Relaxed structures from a DFT study of Pb on Bi's site in Bi2Se3 (R-3m)

They can include metastable forms and reference structures, such as a clean host or a free molecule. Learned potentials proposed many of the starting structures, and made any amorphous part.

A periodic cell (Bi19PbSe30, charge +1), relaxed in DD-RSH-CAM with forces of up to 0.15 eV/Å left:
50
Lattice="-10.3616 3.5894 0 -4.1447 -4.7858 -9.76 -6.217 -5.9823 9.76" pbc="T T T"
Bi -12.465 -2.451 -7.867
Bi -8.277 -2.431 -7.853
Se -14.509 -3.593 -6.29
Se -10.359 -3.588 -6.322
Se -6.191 -3.571 -6.316
Se -12.471 -0.084 -6.31
Se -16.607 -4.823 -3.476
Se -8.309 -4.803 -3.472
Se -10.408 -1.197 -3.465
Se -6.202 -1.213 -3.461
Se -12.437 -4.784 -3.436
Se -14.526 -1.254 -3.432
Bi -8.328 -2.393 -1.962
Bi -10.262 1.201 -2.008
Bi -18.657 -5.965 -1.88
Bi -14.516 -5.952 -1.914
Bi -10.357 -5.953 -1.912
Bi -6.261 -6.036 -1.937
Bi -4.275 -2.498 -1.864
Bi -12.485 -2.413 -1.867
Se -6.137 -3.508 -0.161
Se -8.356 0.01 -0.084
Se -12.44 -7.25 -0.049
Se -8.272 -7.188 0.005
Se -16.575 -7.135 0.037
Se -14.539 -3.631 -0.027
Se -4.12 -0.017 -0.017
Se -10.287 -3.608 0.052
Se -12.584 -0.105 0.14
Bi -10.374 -8.433 1.865
Bi -12.495 -4.755 1.897
Bi -6.163 -1.176 1.931
Bi -2.073 -1.216 1.934
Bi -16.645 -4.902 1.987
Bi -10.376 -1.229 1.957
Bi -8.401 -4.848 2.073
Pb -14.517 -1.197 2.064
Se -14.497 -6.001 3.457
Se -10.431 -5.972 3.462
Se -12.357 -2.457 3.499
Se -8.27 -2.402 3.463
Se -4.141 -2.249 3.497
Se -6.628 -6.223 3.968
Se -7.921 -6.99 5.829
Se -14.458 -3.631 6.311
Se -10.361 -3.605 6.281
Se -6.179 -3.531 6.287
Bi -8.239 -4.7 7.738
Bi -12.374 -4.824 7.853
Se -6.221 -5.984 9.749

A periodic cell (Bi19PbSe30, net moment 1 μB), relaxed in DD-RSH-CAM:
50
Lattice="-10.3616 3.5894 0 -4.1447 -4.7858 -9.76 -6.217 -5.9823 9.76" pbc="T T T"
Bi -12.445 -2.396 -7.859
Bi -8.289 -2.389 -7.854
Se -14.514 -3.577 -6.31
Se -10.368 -3.564 -6.32
Se -6.211 -3.572 -6.32
Se -12.441 -0.005 -6.313
Se -16.596 -4.792 -3.464
Se -12.447 -4.798 -3.455
Se -8.29 -4.807 -3.458
Se -14.506 -1.211 -3.453
Se -10.37 -1.214 -3.454
Se -6.216 -1.211 -3.456
Bi -18.671 -5.984 -1.935
Bi -14.524 -5.962 -1.916
Bi -10.37 -5.978 -1.925
Bi -6.214 -5.984 -1.91
Bi -12.438 -2.393 -1.903
Bi -8.283 -2.406 -1.91
Bi -4.143 -2.394 -1.922
Bi -10.378 1.183 -1.92
Se -16.593 -7.18 -0.011
Se -12.437 -7.175 -0.012
Se -8.284 -7.175 0
Se -14.506 -3.601 -0.012
Se -10.351 -3.591 0.002
Se -6.218 -3.578 -0.013
Se -12.428 -0.003 -0.015
Se -8.304 -0.013 -0.021
Se -4.155 0.005 -0.015
Bi -10.36 -8.383 1.901
Bi -16.58 -4.784 1.937
Bi -12.427 -4.782 1.939
Bi -8.278 -4.806 1.94
Bi -10.362 -1.216 1.936
Bi -6.204 -1.189 1.919
Bi -2.088 -1.196 1.916
Pb -14.5 -1.191 2
Se -14.498 -5.975 3.467
Se -10.359 -5.987 3.461
Se -6.277 -6.015 3.508
Se -12.367 -2.424 3.504
Se -8.276 -2.382 3.462
Se -4.148 -2.287 3.493
Se -8.286 -7.187 6.28
Se -14.52 -3.593 6.283
Se -10.383 -3.597 6.275
Se -6.231 -3.591 6.284
Bi -12.447 -4.77 7.819
Bi -8.307 -4.773 7.81
Se -6.234 -5.983 9.738

A periodic cell (Bi19PbSe30, charge -1), relaxed in DD-RSH-CAM:
50
Lattice="-10.3616 3.5894 0 -4.1447 -4.7858 -9.76 -6.217 -5.9823 9.76" pbc="T T T"
Bi -12.445 -2.404 -7.865
Bi -8.292 -2.376 -7.85
Se -14.507 -3.59 -6.304
Se -10.365 -3.563 -6.315
Se -6.212 -3.562 -6.314
Se -12.449 -0.009 -6.317
Se -16.585 -4.788 -3.471
Se -12.438 -4.791 -3.467
Se -8.302 -4.783 -3.454
Se -14.525 -1.201 -3.457
Se -10.395 -1.202 -3.468
Se -6.23 -1.217 -3.459
Bi -18.663 -5.991 -1.937
Bi -14.517 -5.965 -1.92
Bi -10.371 -5.974 -1.93
Bi -6.222 -5.976 -1.913
Bi -12.44 -2.384 -1.913
Bi -8.289 -2.391 -1.903
Bi -4.158 -2.396 -1.905
Bi -10.386 1.181 -1.921
Se -16.581 -7.188 -0.017
Se -12.44 -7.185 -0.016
Se -8.292 -7.176 -0.008
Se -14.521 -3.631 -0.038
Se -10.38 -3.591 -0.014
Se -6.264 -3.575 -0.028
Se -12.396 0.017 -0.034
Se -8.286 0.012 -0.027
Se -4.141 0.01 -0.004
Bi -10.364 -8.383 1.9
Bi -16.591 -4.764 1.938
Bi -12.417 -4.76 1.941
Bi -8.269 -4.816 1.944
Bi -10.355 -1.229 1.937
Bi -6.19 -1.199 1.932
Bi -2.094 -1.201 1.935
Pb -14.498 -1.205 1.985
Se -14.507 -5.957 3.464
Se -10.37 -5.993 3.452
Se -6.341 -6.046 3.522
Se -12.291 -2.449 3.517
Se -8.254 -2.39 3.465
Se -4.135 -2.245 3.508
Se -8.324 -7.202 6.305
Se -14.498 -3.583 6.273
Se -10.351 -3.624 6.297
Se -6.222 -3.598 6.286
Bi -12.45 -4.777 7.822
Bi -8.305 -4.785 7.83
Se -16.565 -2.392 9.74
